Q: What does HSE06 give for NiPt (space group C2/m, no. 12) (remark: doubtful: the run may have ended in a false, metastable or unconverged electronic or spin state)?
A: The mean density of states in a window of roughly ±0.4 eV centred on EF is 0.381 states/eV per atom, the degree of spin polarisation around EF is -34.15 % and the largest on-site spin moment is 1.207 Bohr magnetons.
As measured, Ni0.5Pt0.5 (alloy, Fm-3m) has an ordered moment of 0.28 μB (for Ni, magnetic diffuse neutron scattering).

Q: What does r2SCAN give for MgCdSn8Te10 (space group P4/m, no. 83)?
A: The enthalpy of formation is -0.34 eV/atom.

Q: What does r2SCAN give for NiCu2Si (space group Fmmm, no. 69)?
A: The mean density of states in a window of roughly ±0.4 eV centred on EF is 0.351 states/eV per atom.

Q: What does PBEsol give for Zr3TiMoC4 (space group Cm, no. 8)?
A: The cell volume per atom is 12.8 A^3/atom.

Task: estimate the PBEsol result for the (001) surface of TiPdP (space group Pnma, no. 62) (film thickness 7.3 Å).
Answer: mean density of states in a window of roughly ±0.2 eV centred on EF 0.980 states/eV per atom

Task: estimate the r2SCAN result for the (110) surface of Ca2Zn3Ge (space group Pmc21, no. 26) (film thickness 7.6 Å).
Answer: mean density of states in a window of roughly ±0.2 eV centred on EF 0.559 states/eV per atom

Q: What does HSE06 give for zinc-site nickel in CaZn (space group R-3m, no. 166) (1 of 14 replaced)?
A: The mean density of states in a window of roughly ±0.4 eV centred on EF is 0.629 states/eV per atom.

Q: What does r2SCAN give for a neutral aluminum-on-molybdenum antisite defect in TiMoAl6 (space group P4/mmm, no. 123) (32-atom supercell)?
A: The mean outward relaxation of the nearest neighbours around the defect is 0.012 angstrom and the maximum host-atom displacement is 0.047 angstrom.